First-principles data

optPBE-vdW run on ordered Ga0.5Al0.5Te0.125Se0.875 in P3m1, no. 156, ε_[11-20] = +2%, uniaxial finished: atomic volume = 27.1 Å³ per atom
r2SCAN meta-GGA run on Ru in R-3m, no. 166 finished: lowest ω_opt(Γ) (< 0 if imaginary) = 130.6 cm⁻¹
r2SCAN meta-GGA run on Ba2HgO2Br2 in C2/m, no. 12, uniaxial [001] strain of +2.4%, laterally clamped finished: mean NN distance = 2.592 Å, smallest first-neighbour distance of barium = 2.595 Å, distance from barium to the furthest atom in its first coordination sphere = 2.657 Å
PBEsol+DMFT run on NiO in R-3m, no. 166, ε_[11-20] = -1.5%, uniaxial finished: calculated band gap E_g = 4.62 eV; vs experiment: unstrained NiO (R-3m): band gap = 3.5 eV (4 K, optical reflectivity)
r2SCAN+rVV10 run on h-BN in P63/mmc, at 6 GPa finished: lattice parameter a = 2.491 Å, cell parameter along the c axis = 5.903 Å, density = 2.598 g cm⁻³, mean NN distance = 1.438 Å, smallest first-neighbour distance of nitrogen = 1.438 Å, distance from nitrogen to the furthest atom in its first coordination sphere = 1.438 Å; vs experiment: BN (graphite-like, P63/mmc) at ambient pressure: density = 2.25 g/cm³ (crystal specific gravity); BN (hexagonal, P63/mmc) at ambient pressure: a = 2.5, c = 6.65 Å
r2SCAN meta-GGA run on HgSn2ZnTe4 in C2/m finished: formation enthalpy = -0.20 eV per atom
r2SCAN meta-GGA run on Nb2CuCS2 in P3m1, no. 156, ε_biax = -1% in the (11-20) plane (remark: without LO-TO splitting) finished: highest Γ-point phonon frequency = 629 cm⁻¹
HSE06 hybrid DFT run on Al3CuNi2 in Imma finished: bulk modulus K = 129 GPa
optB88-vdW run on ordered LaYP0.5Sb0.5Bi in P2/m, no. 10 finished: density of states N(E) averaged over approximately E_F ± 0.2 eV = 0.151 states/eV per atom
HSE06 hybrid DFT run on Zr4AgZn3 in P4/mmm finished: calculated band gap E_g = 0.00 eV
r2SCAN+rVV10 run on ZnMoN2 in P6_3mc, no. 186, ε_biax = +3% in the (10-10) plane finished: atomic volume = 10.9 Å³ per atom
BEEF-vdW run on ScHf3C2S2 in P3m1 finished: density of states N(E) averaged over approximately E_F ± 0.2 eV = 0.341 states/eV per atom
GGA-PBEsol run on ordered Rb0.5Na0.5InBr2 in P2/m, no. 10, lattice fixed to that of KNaIn2Br4 finished: lowest ω_opt(Γ) (< 0 if imaginary) = 18.79 cm⁻¹, direction-averaged optical dielectric constant = 4.127, orientationally averaged refractive index in the long-wavelength limit = 2.031
DFT-LDA run on ordered AlAs0.5Sb0.5 in P3m1, no. 156 finished: hole effective mass (harmonic mean over directions) = 0.241 m0, VRH shear modulus G = 35.45 GPa, Hill-averaged Young's modulus = 89.61 GPa, second-order elastic constant C11 = 115.0 GPa, second-order elastic constant C12 = 41.59 GPa
GGA-PBEsol run on CsAgPbF6 in P312, no. 149 finished: formation enthalpy = -1.96 eV per atom
vdW-DF2 run on Sc3In2GaN6 in P3m1, no. 156 finished: calculated band gap E_g = 1.36 eV